## TiMo2Ga9 [Fmmm]
r2SCAN+rVV10 results
formation energy from the elements: -0.2 eV per atom

## ZnAlSbS [R3m]
PET-OMAD-S (machine-learned potential) results
bulk modulus K: 55 GPa

## WVS3Te [P3m1]
HSE06+D3(BJ) results
net magnetic moment μ: 0.2 μ_B/atom

## CsKS [P4_2/mmc]
PBEsol results
remark: without LO-TO splitting
highest-frequency Γ mode without LO–TO splitting: 177 cm⁻¹

## Ag2GeS2Te [Cmc2_1]
SCAN results
calculated minimum vertical band gap: 0.685 eV

## LuInSe2 [R3m]
r²SCAN results
hole effective mass mh* harmonically averaged over directions: 0.239 m_e

## ScPt5Si [P4/mmm]
rev-vdW-DF2 results
remark: doubtful: it includes the strain energy of another functional's geometry
formation energy from the elements: -0.9 eV per atom

## InGa3Sb4 [P3m1]
PET-MAD-S 1.6 (machine-learned potential) results
remark: without LO-TO splitting
highest-frequency Γ mode without LO–TO splitting: 217 cm⁻¹

## CsCl-type ruthenium monoaluminide, (110)-plane biaxial strain: +1.5%
r2SCAN+SOC results
calculated band gap: 0.0 eV
experiment: unstrained RuAl (Pm-3m): band gap = 0 eV (metallic, no gap)

## LaGaIn2O6 [R-3]
HSE06 results
calculated band gap: 4.1 eV

## MgHgO2 [R-3m], pressure: 8 GPa
evGW0@r2SCAN results
calculated band gap: 3.0 eV

## Li2BiSbSe4 [P2/m]
HSE06 results
calculated band gap: 1.3 eV

## CuCdGaS3 [Cm]
PBEsol results
Debye characteristic temperature from elastic data: 296.9 K

## MgScPtRh [F-43m]
PBEsol results
formation energy from the elements: -0.9 eV per atom

## YCo2Ge2 [I4/mmm]
MACE-MPA-0 (machine-learned potential) results
volume per atom: 16 Å³ per atom

## ZrAg2In [P2/m]
PET-OMat-S (machine-learned potential) results
bulk modulus K: 80 GPa